We ran HSE06 on Pb₄BeMgS₆ (Cm, #8) and found that its ρ is 5.545 g/cm³, its mean nearest-neighbor separation is 2.392 Å, its lattice parameter a is 6.204 Å, its unit cell dimension b is 16.83 Å, its cell length c is 6.050 Å and its angle β between the conventional lattice vectors a and c is 90.38 degrees.

When Li₂RbTlTe₂ (P4mm, #99) is calculated with r2SCAN, the formation enthalpy is -1.00 eV atom⁻¹.

When NbV8Mo (C2/m) is calculated with MACE-MPA-0 (machine-learned potential), the lowest ω_opt(Γ) (< 0 if imaginary) is 129.0 1/cm.

When Ti₂SiGeO₈ (Pmma, #51) is calculated with SevenNet-0 (machine-learned potential), the lowest ω_opt(Γ) (< 0 if imaginary) is 79.31 1/cm.

We ran PET-OMat-S (machine-learned potential) on Ga₂PdIr₂MnTi₂ (P4̄m2, #115) and found that its lowest ω_opt(Γ) (< 0 if imaginary) is 106.0 1/cm.

When WLiNa₂O₃Cl₃ (R3, #146) is calculated with HLE16 (remark: doubtful), the electron effective mass is 5.59 m_0.

We ran PBEsol on Ge5C7 (Cm) (-2.4% biaxial strain in the (001) plane) (remark: doubtful: the cell isn't fully relaxed) and found that its V/N is 10.9 Å³/atom.

We ran PET-OMAD-S (machine-learned potential) on Ag3TeSe4 (C2/m) and found that its Hill shear modulus is 18.05 GPa, its Hill-averaged Young's modulus is 49.18 GPa, its maximum zone-centre vibrational frequency of the computational cell is 179.5 1/cm, its energy relative to the C2/m ordering with 42% unlike pairs is -0.355 meV atom⁻¹, its VRH Poisson's ratio is 0.362 and its longitudinal sound velocity v_l (polycrystalline) is 3.356 km/s.

We ran PET-OMAD-S (machine-learned potential) on Nb₂CdO₆ (C2/m, #12) ((001) plane strained biaxially by -1.2%) and found that its V/N is 13.1 Å³/atom.

We ran r2SCAN on Mo6SnGa (P4/mmm) and found that its V/N is 16.0 Å³/atom.

When Hf6CN2 (P-31m) (-0.5% biaxial strain in the (10-10) plane) is calculated with r2SCAN, the density of electronic states g(E) within roughly 0.2 eV on either side of the Fermi level is 0.772 states/eV per atom, the strain energy per atom is 1.010 meV atom⁻¹ and the half-trace of the in-plane stress tensor (compression negative) is -2.062 GPa.

We ran PET-OMat-S (machine-learned potential) on Sc₂O₃ (Pbca, #61) and found that its V/N is 11.7 Å³/atom. In the lab, Sc2O3 (Ia-3) shows a volume of 11.92 Å³/atom (diffraction).

When Sn₂HgZnCu₄Se₆Te₂ (Cm, #8) (under uniaxial strain of +1.5% in the [010] direction) is calculated with PET-OMAD-S (machine-learned potential), the strain energy per atom is 0.893 meV atom⁻¹ and the applied uniaxial stress (σ > 0 for tension) is 0.780 GPa.

When ZrWSiGe₃ (C2, #5) is calculated with PET-OMat-S (machine-learned potential), the Hill shear modulus is 94.03 GPa, the Hill-averaged Young's modulus is 229.5 GPa, the VRH Poisson's ratio is 0.220, the longitudinal sound velocity v_l (polycrystalline) is 5.451 km/s, the aggregate shear-wave velocity V_S is 3.265 km/s and the elastic-constant Debye temperature T_D is 423.8 K.

When Ag₃Rb₂CsAs₂ (R3̄m, #166) is calculated with HSE06, the computed band-gap energy is 1.96 eV.

We ran HSE06+D3 on AlAsSiS (P3m1) and found that its V/N is 22.9 Å³/atom.

When 1T-HfS2 (P-3m1) is calculated with LDA, the computed direct band gap is 1.770 eV.

We ran r²SCAN+rVV10 on In8Se3 (R-3m) (on the lattice of Bi8Se3) and found that its density of electronic states g(E) within roughly 0.4 eV on either side of the Fermi level is 0.429 states/eV per atom.

We ran r2SCAN on Sn₂Au₃Co₃ (Pm, #6) (under uniaxial strain of -1% in the [010] direction) and found that its magnetization M is 0.00 μB per atom.

We ran rVV10 on GaCu₂AgTe₄ (I4̄2m, #121) and found that its density of electronic states g(E) within roughly 0.2 eV on either side of the Fermi level is 0.584 states/eV per atom.

We ran MACE-MPA-0 (machine-learned potential) on Be₃MgSeTe₃ (Amm2, #38) and found that its lowest ω_opt(Γ) (< 0 if imaginary) is 56.92 1/cm.

We ran HSE06 on WTa₂O₈ (Cm, #8) and found that its computed band-gap energy is 0.00 eV.

When HfNb2Si2C5 (R3m) (-4.5% biaxial strain in the (0001) plane) is calculated with r2SCAN, the lattice parameter a is 3.141 Å, the cell length c is 42.88 Å, the ρ is 6.536 g/cm³, the mean nearest-neighbor separation is 1.946 Å, the minimum distance from C to its nearest neighbors is 1.855 Å and the distance from C to its farthest first-shell neighbor is 2.219 Å.

We ran PBEsol on CdMgSTe (Amm2, #38) and found that its lattice parameter a is 5.598 Å, its unit cell dimension b is 5.645 Å, its cell length c is 5.921 Å, its ρ is 5.260 g/cm³ and its mean nearest-neighbor separation is 2.649 Å.

We ran PBEsol on willemite-II Si₃N₄ ((001) biaxial strain, ε_∥ = +1.5%, ε_⊥ = 0) (remark: doubtful) and found that its electron effective mass is 0.73 m_0. Experiment gives Si3N4 (amorphous) an electron mass of 0.5 m_e (film, approximate value).

We ran v2-sregTM on In₂Co₂Ir₂ZrHf (P4̄m2, #115) and found that its density of electronic states g(E) within roughly 0.2 eV on either side of the Fermi level is 0.317 states/eV per atom, its degree of spin polarisation around E_F is 87.46 % and its maximum atom-resolved spin moment is 1.180 Bohr magnetons.

When Li2Ta2SeO3 (P3m1) is calculated with MACE-MPA-0 (machine-learned potential), the lowest ω_opt(Γ) (< 0 if imaginary) is 37.90 1/cm.

When Au₂Pt₉Mn (P4/mmm, #123) is calculated with PBEsol, the density of electronic states g(E) within roughly 0.4 eV on either side of the Fermi level is 0.979 states/eV per atom, the degree of spin polarisation around E_F is 8.23 %, the maximum atom-resolved spin moment is 3.662 Bohr magnetons, the magnetocrystalline anisotropy energy E_MCA (positive favors an easy axis) is -0.075 meV atom⁻¹, the magneto-crystalline anisotropy energy (MAE) per volume (positive values favour an easy axis) is -0.797 MJ/m³ and the orbital moment m_orb of the most strongly magnetic element is 0.032 Bohr magnetons.

We ran mBEEF on Ni₃Sb (P6₃/mmc, #194) and found that its V/N is 12.4 Å³/atom. Experimentally, Ni3Sb (Pmmn) has a volume of 13.02 Å³/atom (diffraction).

When Ni₃In₂As (R3̄m, #166) is calculated with LDA, the computed band-gap energy is 0.00 eV.

When Y8Se3 (R-3m) is calculated with r²SCAN+rVV10, the formation enthalpy is -1.06 eV atom⁻¹.

We ran TASK on Mn₄NbTi (F4̄3m, #216) (remark: doubtful) and found that its density of electronic states g(E) within roughly 0.2 eV on either side of the Fermi level is 0.606 states/eV per atom, its degree of spin polarisation around E_F is -50.56 % and its maximum atom-resolved spin moment is 3.192 Bohr magnetons.